Simulation summary

ordered Zr₀.₅Ti₀.₅S₂ in P2/m, 2D form, number of layers: 1
functional: HSE06+D3
calculated band gap: 1.23 eV

Hf3ZrSe4H8 in R3m
functional: GW (G₀W₀@PBEsol)
calculated band gap: 1.19 eV

ordered Sn₀.₂Ge₀.₈Se₀.₄Te₀.₆ (11-20) in R3m, 8.3 Å thick layer
functional: PBEsol
calculated band gap: 0.45 eV

Bi2 Se2 Te1 in R3m, 2D form, layer count 2
functional: GW (G₀W₀@PBEsol)
calculated band gap: 0.80 eV
measured: bulk Bi2 Se2 Te1 (alloy, R-3m): band gap = 0.25 eV (ARPES at 10-80 K)

Sn4TeS7 in P3m1
functional: r2SCAN
calculated band gap: 1.10 eV

Au1 Ca5 Pd4 (1 0 1) in P4/mmm, 13.7 Å thick layer
functional: HSE06
calculated band gap: 0.00 eV

Rh2Ni3 in Immm, (001) surface, 6.4 Å film
functional: HSE12s
calculated band gap: 0.00 eV

Cs2TcBr6 in Fm-3m
functional: optB88-vdW
calculated band gap: 0.00 eV